{"compound": "Ba1 Sb1 Si1", "space_group": "P-6m2", "method": "GGA-PBEsol", "remark": "without LO-TO splitting", "highest-frequency Γ mode without LO–TO splitting [cm⁻¹]": 207}
{"compound": "Cd1 Mg1 O6 Zn4", "space_group": "Pmm2", "method": "PET-OMat-S+D3(BJ) (machine-learned potential)", "remark": "without LO-TO splitting", "highest-frequency Γ mode without LO–TO splitting [cm⁻¹]": 586}
{"compound": "Cu2 Fe1 Sn4", "space_group": "I4/mmm", "method": "HSE", "remark": "without LO-TO splitting", "highest-frequency Γ mode without LO–TO splitting [cm⁻¹]": 185}
{"compound": "Al1 Lu1 O6 W1", "space_group": "P312", "system": "using the LaAlWO6 cell parameters", "method": "GGA-PBEsol", "remark": "without LO-TO splitting", "highest-frequency Γ mode without LO–TO splitting [cm⁻¹]": 753}
{"compound": "Th3P4-type Hf3N4", "system": "uniaxial strain ε = +1.5% along [110]", "method": "PET-MAD-S 1.6 (machine-learned potential)", "remark": "without LO-TO splitting", "highest-frequency Γ mode without LO–TO splitting [cm⁻¹]": 672}
{"compound": "Ga3AlAs2Bi2", "space_group": "P3m1", "method": "GGA-PBEsol", "remark": "without LO-TO splitting", "highest-frequency Γ mode without LO–TO splitting [cm⁻¹]": 332}
{"compound": "As1 Ga1 Si1 Te1", "space_group": "P3m1", "method": "SevenNet-l3i5+D3(BJ) (machine-learned potential)", "remark": "without LO-TO splitting", "highest-frequency Γ mode without LO–TO splitting [cm⁻¹]": 373}
{"compound": "In1 Zr3", "space_group": "P63/mmc", "method": "r²SCAN", "remark": "without LO-TO splitting", "highest-frequency Γ mode without LO–TO splitting [cm⁻¹]": 204}
{"compound": "RbLiTeBr6", "space_group": "P312", "system": "on the lattice of RbLiTeCl6", "method": "GGA-PBEsol", "remark": "without LO-TO splitting", "highest-frequency Γ mode without LO–TO splitting [cm⁻¹]": 325}
{"compound": "As1 P3 Se2 Te4", "space_group": "Cm", "method": "rVV10", "remark": "without LO-TO splitting", "highest-frequency Γ mode without LO–TO splitting [cm⁻¹]": 281}
{"compound": "Bi1 K1 O6 Ti2", "space_group": "P4mm", "method": "HSE", "remark": "doubtful: it relaxed to a cell whose proportions differ from the given one's by over 8%; without LO-TO splitting", "highest-frequency Γ mode without LO–TO splitting [cm⁻¹]": 837}
{"compound": "B1 Ga1 Ti1", "space_group": "P-6m2", "system": "under biaxial strain of +1% in the (0001) plane, other dimensions fixed", "method": "GGA-PBEsol", "remark": "without LO-TO splitting", "highest-frequency Γ mode without LO–TO splitting [cm⁻¹]": 613}
{"compound": "S3 Se3 Sn1 W2", "space_group": "Cm", "system": "-1.6% biaxial strain parallel to (001)", "method": "PET-OMat-S+D3(BJ) (machine-learned potential)", "remark": "without LO-TO splitting", "highest-frequency Γ mode without LO–TO splitting [cm⁻¹]": 356}
{"compound": "LiNbO3-type ZnSnO3", "space_group": "R3c", "system": "+0.75% uniaxial strain along [0001]", "method": "r²SCAN", "remark": "without LO-TO splitting", "highest-frequency Γ mode without LO–TO splitting [cm⁻¹]": 697}
{"compound": "Ag1 Cl4 Cs5", "space_group": "I4/mmm", "system": "uniaxial strain ε = -1.6% along [001]", "method": "HSE", "remark": "without LO-TO splitting", "highest-frequency Γ mode without LO–TO splitting [cm⁻¹]": 139}
{"compound": "Ba1 Hg3 La2", "space_group": "P4/mmm", "method": "GGA-PBEsol", "remark": "without LO-TO splitting", "highest-frequency Γ mode without LO–TO splitting [cm⁻¹]": 92}
{"compound": "ordered SrNiSi2.5Ge0.5", "space_group": "Amm2", "system": "at p = 4 GPa", "method": "GGA-PBEsol", "remark": "without LO-TO splitting", "highest-frequency Γ mode without LO–TO splitting [cm⁻¹]": 382}
{"compound": "S1 Te5 Ti3", "space_group": "P3m1", "system": "using the Zr3STe5 cell parameters", "method": "r2SCAN+rVV10", "remark": "without LO-TO splitting", "highest-frequency Γ mode without LO–TO splitting [cm⁻¹]": 280}
{"compound": "3C-SiC", "space_group": "F-43m", "system": "+1.5% shear strain between [110] and [001]", "method": "GGA-PBEsol", "remark": "without LO-TO splitting", "highest-frequency Γ mode without LO–TO splitting [cm⁻¹]": 795, "experimental value": "unstrained SiC (3C (zinc blende), F-43m): highest zone-centre phonon = 797.5 cm⁻¹ (292 K, FTIR reflectance)"}
{"compound": "Al1 Ca3 N3", "space_group": "P4/mmm", "system": "uniaxial strain ε = +1% along [001]", "method": "GGA-PBEsol", "remark": "without LO-TO splitting", "highest-frequency Γ mode without LO–TO splitting [cm⁻¹]": 944}
{"compound": "Al8 Au3 Ni1", "space_group": "Pm-3m", "method": "HSE", "remark": "doubtful; without LO-TO splitting", "highest-frequency Γ mode without LO–TO splitting [cm⁻¹]": 319}
{"compound": "Al1 Ga2 N1 P2", "space_group": "I-4m2", "system": "uniaxial strain ε = -1.5% along [001]", "method": "GGA-PBEsol", "remark": "without LO-TO splitting", "highest-frequency Γ mode without LO–TO splitting [cm⁻¹]": 511}
{"compound": "K6 O2 S1", "space_group": "P-31m", "system": "at p = 1.5 GPa", "method": "PBEsol0", "remark": "without LO-TO splitting", "highest-frequency Γ mode without LO–TO splitting [cm⁻¹]": 332}
{"compound": "NaAuS3", "space_group": "C2/c", "method": "GGA-PBEsol", "remark": "without LO-TO splitting", "highest-frequency Γ mode without LO–TO splitting [cm⁻¹]": 414}